Simulation summary

ordered Si$_{0.5}$Sn$_{0.25}$Ge$_{0.25}$ [Pmm2] (1 + 1 superlattice) was studied in MACE-MPA-0 (machine-learned potential), where its V/N equals 24.6 Å3/atom.

In the lab, TiS2 (P-3m1) shows a volume of 19.14 Å³/atom (diffraction). 1T-titanium(IV) sulfide [P$\bar{3}$m1] was studied in rev-vdW-DF2, where its V/N equals 18.6 Å3/atom.

HfSn$_3$Se$_4$S$_4$ [Cm] (2 + 2 superlattice) was studied in optB88-vdW, where its V/N equals 25.5 Å3/atom.

Within DFT-LDA, WGeSi [Cmcm] is found to have a V/N of 14.0 Å3/atom.

YScIn [P3m1] (2 + 2 superlattice) was studied in SevenNet-0 (machine-learned potential), where its V/N equals 26.0 Å3/atom.

Si3Ge3Sn2 [Pc] (2 + 2 superlattice) was studied in GGA-PBEsol, where its V/N equals 24.4 Å3/atom.

LaYRh2As2 [Imm2] (1 + 1 superlattice) was studied in vdW-DF2, where its V/N equals 23.2 Å3/atom.

GaBPSb [P3m1] was studied in PET-MAD-S 1.6 (machine-learned potential), where its V/N equals 19.2 Å3/atom.

Within GGA-PBE, ScInGaAlO$_6$ [R3] (2 + 2 superlattice) is found to have a V/N of 10.8 Å3/atom.

Within DFT-LDA, KTlPb2I6 [Amm2] (1 + 1 superlattice) is found to have a V/N of 38.3 Å3/atom.

In experiments on Pd (Fm-3m), the volume is 14.75 Å³/atom (diffraction). dhcp palladium was studied in EAM (force field), where its V/N equals 14.8 Å3/atom.

ordered Sn$_{0.5}$Ge$_{0.5}$O$_2$ [Cmmm] (1 + 1 superlattice) was studied in GGA-PBEsol, where its V/N equals 10.8 Å3/atom.